Li₂Cr₃SeO₈ (R3̄m, rhombohedral) by PET-OMat-S (machine-learned potential) -> cell volume per atom 10.8 A^3/atom
CrO₃ (Ama2, orthorhombic), uniaxially strained by +1.5% along [001] by PBE+D3(BJ) -> cell volume per atom 14.7 A^3/atom; vs experiment: unstrained CrO3 (Ama2): volume 14.71 Å³/atom (diffraction)
Ta (Im3̄m, cubic), at a pressure of 12 GPa by EAM (force field) -> cell volume per atom 17.1 A^3/atom; vs experiment: Ta (Im-3m) at ambient pressure: volume 18.01 Å³/atom (diffraction)
In₅AlN₆ (Cm, monoclinic), at a pressure of 2.5 GPa by GFN1-xTB (tight binding) -> cell volume per atom 16.0 A^3/atom
tetragonal BiOCl, uniaxially strained by +1.5% along [110] by PBE+D3(BJ) -> cell volume per atom 18.7 A^3/atom; vs experiment: unstrained BiOCl (P4/nmm): volume 18.52 Å³/atom (diffraction)
PdIn₂Si₂ (P3̄m1, trigonal) by LDA -> cell volume per atom 19.8 A^3/atom
tetragonal Pt₂Si, (110) plane strained biaxially by +1.6% by PBE -> cell volume per atom 16.2 A^3/atom; vs experiment: unstrained Pt2Si (I4/mmm): volume 15.49 Å³/atom (diffraction)
CdSnO₂ (I4mm, tetragonal) by PBEsol+D3(BJ) -> cell volume per atom 17.4 A^3/atom